Computed values

crystal	symmetry	system	expt.	theory	remark	result
orthorhombic Cd2CuO3	Immm, #71	-	-	PET-OMAD-S (machine-learned potential)	-	atomic volume 12.0 Å³/atom
orthorhombic BeBrCl	Ima2, #46	uniaxially strained by -2% along [001]	-	PBE+D3(BJ)	doubtful	mh* (harmonic average over directions) 3.295 m_e
trigonal Zn3SSeTe	P3m1, #156	-	-	GGA-PBEsol	-	formation energy per atom -0.58 eV atom⁻¹
hexagonal PtNi	P-6m2, #187	-	PtNi (P4/mmm): formation enthalpy -19 kJ/mol (298 K, calorimetry)	DFT-LDA	-	formation energy per atom 0.01 eV atom⁻¹
orthorhombic HfSn3O8	Cmmm, #65	-1% equibiaxial strain in (001)	-	GGA-PBE	-	atomic volume 12.5 Å³/atom
tetragonal Sr2RuNbO6	I4/m, #87	-4.5% equibiaxial strain in (001)	-	optB88-vdW	-	net magnetization 0.09 Bohr magnetons per atom
trigonal PbSi5C6	P31m, #157	-	-	PET-OMAD-S+D3(BJ) (machine-learned potential)	-	compression modulus 202 GPa
trigonal PbZnI4	P3m1, #156	-	-	PET-OMat-S+D3(BJ) (machine-learned potential)	without LO-TO splitting	highest-frequency Γ mode without LO–TO splitting 155 cm^-1
monoclinic TiWO5	Cc, #9	under biaxial strain of +2.4% in the (100) plane, other dimensions fixed	-	GGA-PBE	doubtful	mh* (harmonic average over directions) 2.777 m_e
rhombohedral Ti5CN4	R-3m, #166	-	-	DFT-LDA	-	formation energy per atom -1.95 eV atom⁻¹
TiWCu3Ni3	Pmm2	-	-	GGA-PBEsol	-	electronic DOS in a window of about ±0.2 eV centered on the Fermi energy 0.865 states/eV per atom
orthorhombic GeSi3O8	Cmmm, #65	+3% equibiaxial strain in (010)	-	PET-MAD-S 1.6 (machine-learned potential)	-	energy difference ΔE with respect to the unstrained lattice 34.34 meV/atom; avg. in-plane stress (+ = tension) 21.12 GPa
Ga4PAs3	I-42m	-	-	MACE-MPA-0 (machine-learned potential)	-	atomic volume 22.9 Å³/atom
tetragonal K3Na2Br5	I4/mmm, #139	-	-	GGA-PBEsol	-	formation energy per atom -1.75 eV atom⁻¹
tetragonal Fe6PtPd	P4/mmm, #123	-	-	PET-OMat-S (machine-learned potential)	-	compression modulus 125 GPa
orthorhombic AgThCuS3	Cmcm, #63	cell parameters taken from KThCuS3	-	r²SCAN	-	minimum optical phonon frequency ω_min at the Γ point (imaginary modes negative) 31.91 cm^-1